Calculated properties

RuPd3P5 (No. 9) | r2SCAN+rVV10 | mean atomic volume 16 Å^3/atom
BaSiF6 (No. 166) | r2SCAN+rVV10 | mean atomic volume 13 Å^3/atom; vs measured: volume = 13.08 Å³/atom (diffraction)
CuPdTe3 (P-3m1) | r2SCAN+rVV10 | mean atomic volume 24 Å^3/atom
CaVN2 (No. 129) | r2SCAN | mean atomic volume 13 Å^3/atom
GeAs2Se5 (No. 113), spin polarization neglected | r2SCAN+rVV10 | mean atomic volume 29 Å^3/atom
BaInNb2N5 (No. 4) | r2SCAN | mean atomic volume 18 Å^3/atom
Mg2Zn2NiO5 (R-3m) | HSE06 | mean atomic volume 9 Å^3/atom
VMn4H5 (No. 87) | r2SCAN | mean atomic volume 8 Å^3/atom
Sc2Si5Sb3 (No. 166) | r2SCAN+rVV10 | mean atomic volume 21 Å^3/atom
Au2GeP2 (I41md) | r2SCAN | mean atomic volume 22 Å^3/atom
Cr2Nb3O10 (P42/mnm) | r2SCAN+U | mean atomic volume 11 Å^3/atom
Sn2GeO6 (No. 93) | r2SCAN+rVV10 | mean atomic volume 13 Å^3/atom
SrCoO2F (No. 11) | r2SCAN+U | mean atomic volume 14 Å^3/atom
NaLuGe (No. 194) | r2SCAN | mean atomic volume 22 Å^3/atom
NaAuHfO3 (C2/m) | r2SCAN | mean atomic volume 15 Å^3/atom
Lu2BeO4 (No. 12) | r2SCAN | mean atomic volume 10 Å^3/atom